DFT results

[r2SCAN] B2 RuSc (No. 221): a = 3.193 angstrom; vs measured: a = 3.203 Å (CsCl type)
[LAK] A15 AuZr3 (No. 223): a = 5.593 angstrom; vs measured: a = 5.482 Å (A15)
[PBEsol] titanium monoboride (TiB) (No. 62): a = 6.057 angstrom, cell parameter along the c axis = 4.526 angstrom; vs measured: a = 6.14, b = 3.06, c = 4.57 Å (polycrystal, Debye-Scherrer X-ray powder diffraction, on the paper's own axes)
[AM05] uranium(IV) oxide (UO2) (No. 225): a = 5.351 angstrom; vs measured: a = 5.471 Å (fluorite)
[r2SCAN+D3] TaPbSe2 (No. 187): a = 3.444 angstrom, cell parameter along the c axis = 9.354 angstrom; vs measured: a = 3.45, c = 9.35 Å (alpha phase, hexagonal, X-ray diffraction)
[MS2] Sc2Cu2Sr3O5S2 (No. 139): a = 4.060 angstrom, cell parameter along the c axis = 25.884 angstrom; vs measured: a = 4.07, c = 26.02 Å (powder X-ray diffraction)
[r2SCAN+rVV10] Al20Ti2La (No. 227): a = 14.632 angstrom; vs measured: a = 14.771 Å (298 K, diffraction)
[HSEsol] Cu3Ba2O4Cl2 (No. 139): a = 5.455 angstrom, cell parameter along the c axis = 13.849 angstrom; vs measured: a = 5.517, c = 13.808 Å (diffraction)
[LDA] AlB2-type yttrium diboride: a = 3.245 angstrom, cell parameter along the c axis = 3.804 angstrom; vs measured: a = 3.29, c = 3.835 Å (AlB2 type)
[rev-vdW-DF2] copper(I) tetrathiophosphate (Cu3PS4) (No. 31): a = 7.243 angstrom, lattice parameter b = 6.317 angstrom, cell parameter along the c axis = 6.069 angstrom; vs measured: a = 7.282, b = 6.339, c = 6.075 Å (diffraction, on the paper's own axes)
[MS2] yttrium hexaboride (YB6) (No. 221): a = 4.082 angstrom; vs measured: a = 4.102 Å (polycrystal)
[revPBE+D3] CuMg2 (No. 70): a = 5.119 angstrom, lattice parameter b = 8.781 angstrom, cell parameter along the c axis = 17.860 angstrom; vs measured: a = 5.29, c = 18.33 Å (on the paper's own axes)
[r2SCANh] orthorhombic perovskite samarium ferrite: a = 5.610 angstrom, lattice parameter b = 7.681 angstrom, cell parameter along the c axis = 5.367 angstrom; vs measured: a = 5.595, b = 7.707, c = 5.399 Å (powder XRD, on the paper's own axes)
[PBE0] Tl-2212 (TBCCO-2212): a = 3.865 angstrom, cell parameter along the c axis = 29.953 angstrom; vs measured: a = 3.855, c = 29.318 Å (some Tl/Ca site mixing)
[B3LYP] Ti2Na2As2O (No. 139): a = 4.097 angstrom, cell parameter along the c axis = 15.383 angstrom; vs measured: a = 4.081, c = 15.331 Å (anti-K2NiF4 type, 310 K, powder neutron diffraction)
[vdW-DF-cx] cubic lanthanum(III) oxide: a = 11.304 angstrom; vs measured: a = 11.4 Å (Mn2O3 type, low-temperature form)